formula & symmetry & system & theory & result & measured \\
\hline
RuPtNiAl & F$\bar{4}$3m & - & HSE06 & energy of formation -0.21 eV/atom & - \\
Mg$_3$HgTi$_4$N$_8$ & P1 & - & r2SCAN & calculated band gap 2.06 eV & - \\
YPtPO & P4/nmm & - & r2SCAN & reflectance at 589 nm 14.96 %; refractive index at 589 nm 2.255; extinction coefficient at 589 nm 0.111; refractive index at 193 nm 2.167; extinction coefficient at 193 nm 1.099 & - \\
cubic CdSe & F$\bar{4}$3m & +0.75% uniaxial strain along [111] & OFR2 & mean electron mass 0.07 m_e & CdSe (F-43m): electron mass = 0.119 m_e (film, doped, 10.5 nm, 4.2 K, cyclotron resonance) \\
Co2Ag2Cu & R3m & - & vdW-DF2 & density of states within about 0.2 eV of the Fermi level 0.889 states/eV per atom; spin polarisation near the Fermi level -64.52 %; largest spin moment on one atom 1.612 μB & - \\
KAgPtF$_6$ & P312 & - & r2SCAN & energy of formation -1.88 eV/atom & - \\
ZnCuSn$_2$O$_6$ & R3 & - & PBEsol & density of states within about 0.2 eV of the Fermi level 0.435 states/eV per atom; spin polarisation near the Fermi level -99.75 %; largest spin moment on one atom 0.607 μB & - \\
C$_6$H$_2$B$_2$Cl$_2$Se$_4$ & P$\bar{1}$ & -1% biaxial strain in the (001) plane & PET-OMAD-S+D3(BJ) (machine-learned potential) & energy relative to the unstrained cell 0.269 meV/atom; mean in-plane stress, positive in tension -0.208 GPa & - \\